First-principles data

crystal	space group	system	method	mean atomic volume [A^3/atom]	measured
diamond-structure lead	Fd-3m	-	PET-MAD-S 1.6 (machine-learned potential)	41.4	Pb (Fm-3m): volume = 30.33 Å³/atom (diffraction)
K2NaBi	P63/mmc	-3% biaxial strain in the (0001) plane	r2SCAN	37.8	-